First-principles data

compound, space group, system, expt., theory, remark, result
BiAt3, R-3, -, -, rev-vdW-DF2, -, lowest optical phonon at the zone centre (negative if imaginary) 26.08 cm⁻¹
rhombohedral ordered Sn0.5Si1.5O3, "R3, rhombohedral", using the SnGe3O6 cell parameters, -, rev-vdW-DF2, -, bulk modulus 28 GPa
trigonal tantalum tungsten vanadium telluride Ta2WVTe8, "P3m1, trigonal", "(0001) biaxial strain, ε = +1.6%", -, GAM, -, spin polarisation near the Fermi level 10.27 %; largest spin moment on one atom 1.357 μB
monoclinic In5GaN5As, "Cm, monoclinic", -, -, HSE06, -, density of states within about 0.4 eV of the Fermi level 0.048 states/eV per atom
NbAsO5, P4/nmm, -, -, PBEsol, -, bulk modulus 105 GPa
monoclinic barium calcium silver oxide BaCa2Ag3O6, "C2/m, monoclinic", -, -, SOGGA, -, volume 14.1 Å³ per atom
CaGa4O7, C2/c, +1.5% uniaxial strain along [010], -, GFN1-xTB (tight binding), -, "energy relative to the unstrained cell 1.016 meV/atom; uniaxial stress, positive in tension 1.645 GPa"
post-perovskite ferric oxide, "Cmcm, orthorhombic", "(010) biaxial strain, ε = -1.2%", unstrained Fe2O3 (R-3c): density 5.12 g/cm³ (given as specific gravity), r²SCAN, -, lattice constant a 2.799 Å; lattice constant b 9.470 Å; lattice constant c 7.120 Å; density 5.619 g/cm³; mean distance to the nearest neighbour 2.006 Å; shortest distance from O to its first shell of neighbours 2.006 Å
tetragonal sodium niobium tungsten oxide NaNbWO6, "P-42_1m, tetragonal", -, -, DD-RSH-CAM, -, calculated smallest direct gap 4.959 eV
cubic lanthanum nickel oxide LaNi7O12, "Im-3, cubic", at a pressure of 9 GPa, -, PBEsol, -, net moment 0.18 μB per atom
L12-ordered CoPt3, -, "uniaxially strained by +1% along [001], zero transverse strain", "unstrained CoPt3 (L1_2 ordered, Pm-3m): ordered moment 1.64 μB (for Co, bulk, chemically ordered, polarized neutron scattering)", LDA+SOC, -, "density of states within about 0.2 eV of the Fermi level 1.438 states/eV per atom; largest spin moment on one atom 1.743 μB; largest orbital moment on one atom, in size 0.057 μB"
PbZnSe2, P4/mmm, -, -, r²SCAN, -, calculated band gap 0.00 eV
orthorhombic scandium titanium arsenide ScTi2As, "Cmcm, orthorhombic", -, -, r²SCAN+SOC, -, "density of states within about 0.2 eV of the Fermi level 0.611 states/eV per atom; largest spin moment on one atom 0.510 μB; largest orbital moment on one atom, in size 0.007 μB"
ilmenite zinc metastannate, -, uniaxially strained by -1% along [0001], -, PBEsol, -, volume 11.4 Å³ per atom
zinc-blende manganese telluride, -, -, "MnTe (P63/mmc): volume 25.70 Å³/atom (300 K, diffraction)", LDA, -, volume 28.0 Å³ per atom
monoclinic indium niobate (InNbO4), "P2/c, monoclinic", -, -, AM05, -, calculated smallest direct gap 3.329 eV
hexagonal TiZnGa intermetallic, "P6_3/mmc, hexagonal", -, -, PBEsol+SOC, -, density of states within about 0.2 eV of the Fermi level 0.482 states/eV per atom
cubic ordered SnAs0.75P0.25, "Pm-3m, cubic", -, -, LDA, doubtful, density of states within about 0.2 eV of the Fermi level 0.282 states/eV per atom
monoclinic Ga4AlN3As2, "Cm, monoclinic", using the In4AlN3As2 cell parameters, -, PBEsol, -, calculated band gap 0.00 eV
rhombohedral Sc2MnGeO6, "R3, rhombohedral", -, -, PET-OMat-S (machine-learned potential), -, shear modulus (Hill average) 68.23 GPa; Young's modulus (Hill average) 179.1 GPa; elastic constant C11 283.5 GPa; elastic constant C12 141.6 GPa; elastic constant C13 98.04 GPa; elastic constant C33 214.8 GPa
trigonal Sn2Zn2TeSSe2, "P3m1, trigonal", at a pressure of 2 GPa, -, optPBE-vdW, -, volume 27.5 Å³ per atom
tetragonal Ti2ReIr2CoAl2, "P-4m2, tetragonal", -, -, LDA (VWN), -, net moment 0.00 μB per atom
TaCr2CN2, P3m1, -, -, PET-OMat-S (machine-learned potential), -, lowest optical phonon at the zone centre (negative if imaginary) 168.3 cm⁻¹
monoclinic tantalum palladium sulfide Ta2PdS6, "C2/m, monoclinic", "ε_biax = +3% in the (100) plane, all other strains zero", "Ta2PdS6 (C2/m): band gap 0.82 eV (nanostructure, 3 layers)", vdW-DF-C09, -, calculated band gap 0.00 eV